Calculated properties

When tetragonal Ba2F6Zn (space group I4/mmm, No. 139) is calculated with DFT (PBE), the magnetization M is 0.00 Bohr magnetons per atom.
We ran PBE+U on CrVO4 (space group I41md) and found that its volume is 10.1 Å³/atom. Measurements on CrVO4 (Cmcm) find a volume of 11.38 Å³/atom (diffraction).
We ran HSE06 hybrid DFT on HfMoO4(TeO3) (space group P-1) and found that its theoretical Eg is 4.86 eV.
We ran r2SCAN meta-GGA on rhombohedral Mn3Ni6Sb7Zn4 (space group R3, No. 146) and found that its crystallographic density Dx is 7.64 g/cc, its E_hull (compound itself excluded from the hull) is 35 meV per atom, its energy of cohesion is 3.32 eV/atom and its total density of states (TDOS) at EF is 0.36 per eV per atom.
When monoclinic Br2FeI2Rb2 (space group P2, No. 3) is calculated with r2SCAN+U (remark: the magnetic order is undecided), the largest atomic magnetic moment is 3.60 μ_B, the μ0M is 0.13 T and the lowest energy among non-FM spin configurations, referenced to FM is 0.0 meV per magnetic atom.
When tetragonal AgBa2O6U (space group I4/mmm, No. 139) is calculated with r2SCAN+U, the largest atomic magnetic moment is 0.43 μ_B and the μ0M is 0.00 T.
We ran r2SCAN+rVV10 on monoclinic Ni2Ta3Te4 (space group P2/m, No. 10) and found that its crystallographic density Dx is 9.77 g/cc, its energy of cohesion is 5.29 eV/atom and its total density of states (TDOS) at EF is 0.525 per eV per atom.
When rhombohedral BiSe2TeY (space group R3m, No. 160) is calculated with HSE06 hybrid DFT, the theoretical Eg is 1.44 eV.
When trigonal Bi2Ge2Te5 (space group P3m1, No. 156) is calculated with r2SCAN+D4, the formation enthalpy is -0.15 eV/atom. When Bi2Ge2Te5 (P-3m1) is measured, the formation enthalpy is -210 kJ/mol (powder, 298 K, EMF of concentration cells).
We ran HSE06 hybrid DFT on monoclinic AuCl4Ga (space group C2/m, No. 12) and found that its theoretical Eg is 4.11 eV.
We ran HSE06 hybrid DFT on orthorhombic ArF7KTe (space group Cmcm, No. 63) and found that its theoretical direct band gap is 5.51 eV.
When tetragonal Ca2CuFeO3S (space group P4/nmm, No. 129) is calculated with r2SCAN meta-GGA, the crystallographic density Dx is 4.30 g/cc, the E_hull (compound itself excluded from the hull) is 15 meV per atom and the energy of cohesion is 5.14 eV/atom.
When tetragonal BGa2NdRu2 (space group P4/mmm, No. 123) is calculated with DFT (PBE), the volume is 16.4 Å³/atom.
When Cs3NaCl2 (space group P-3m1) is calculated with r2SCAN+rVV10, the magnetization M is 0.00 Bohr magnetons per atom.
When monoclinic LiNiO6Si2 (space group C2/c, No. 15) is calculated with r2SCAN meta-GGA, the theoretical Eg is 0.38 eV.
When tetragonal Bi2O5V (space group I4mm, No. 107) is calculated with r2SCAN+U+rVV10, the largest atomic magnetic moment is 0.70 μ_B, the μ0M is 0.00 T and the lowest energy among non-FM spin configurations, referenced to FM is -25 meV per magnetic atom.
We ran r2SCAN meta-GGA on tetragonal Co8P (space group I4/mmm, No. 139) and found that its formation enthalpy is 0.00 eV/atom.
When trigonal ordered HfSe0.5S1.5 (space group P-3m1, No. 164) is calculated with HSE06 hybrid DFT, the theoretical direct band gap is 1.58 eV.
When tetragonal As2BaSr2 (space group I-42d, No. 122) is calculated with r2SCAN meta-GGA, the magnetization M is 0.00 Bohr magnetons per atom.
We ran r2SCAN meta-GGA on monoclinic CuMnO5S (space group C2/c, No. 15) and found that its magnetization M is 0.50 Bohr magnetons per atom.
We ran r2SCAN meta-GGA on tetragonal Be2Cr2Ni (space group I4/mmm, No. 139) and found that its largest atomic magnetic moment is 2.89 μ_B, its μ0M is 0.00 T, its absolute DOS spin polarization at EF is 0.0 % and its lowest energy among non-FM spin configurations, referenced to FM is -412 meV per magnetic atom.
When Bi2OCl3F (space group P-1) is calculated with r2SCAN meta-GGA, the crystallographic density Dx is 5.93 g/cc, the E_hull (compound itself excluded from the hull) is 39 meV per atom and the energy of cohesion is 3.24 eV/atom.
We ran r2SCAN meta-GGA on orthorhombic Mn3Se4Tl2 (space group Ibam, No. 72) and found that its volume is 26.9 Å³/atom.
We ran DFT (PBEsol) on rhombohedral RbPbF3 (rubidium lead fluoride) (space group R3c, No. 161) and found that its formation enthalpy is -2.48 eV/atom.